DFT results

Formula  Symmetry  System  Method  Result  expt.
Hg3Cd8TcTe8Se4  Cm  (110) surface  r²SCAN+rVV10  surface energy 0.33 J/m2  -
Al  Cm  -  DFT (r2SCAN)  formation energy 0.06 eV/atom  -
Ag15CuCd8Ge8Se32  P1  (101) surface  DFT (r2SCAN)  surface energy 0.33 J/m2  -
Li1 Mn1 O4  C2/m  -  r²SCAN+rVV10  volume 12.5 Å³/atom  Li1 Mn1 O4 (Cmcm): volume = 12.27 Å³/atom (diffraction)
O4 Rh1 V1  Cc  -  DFT (r2SCAN)  net magnetic moment 0.00 μB/atom  -
Ir4Si9  I4/m  -  hybrid DFT (HSE06)  theoretical band gap 0.00 eV  -
Cu3 S2 Se2 V1  Cmm2  -  the study of doping limits (r²SCAN, against HSE06's band edges)  p-type doping limit above the valence-band top -0.60 eV; n-type doping limit below the conduction-band bottom -0.01 eV  -
C7 Sc6 Ta2  C2/m  -  DFT (r2SCAN)  formation energy -0.71 eV/atom  -
CaMgSn  Pnma  -  DFT (r2SCAN)  density 3.76 g/cm³; energy above competing phases -89 meV/atom; cohesive energy 3.00 eV/atom; states at Fermi level 0.04 per eV per atom  -
Al1 Ga2 Ir1 O6  P2₁/m  -  hybrid DFT (HSE06)  theoretical band gap 2.63 eV  -
LiPb3SiS4Br3  P63  (10-10) surface  DFT (r2SCAN)  ionization energy 6.13 eV  -
Ba2 La2 O9 Si2  P2₁/c  -  DFT (r2SCAN)  formation energy -3.42 eV/atom  -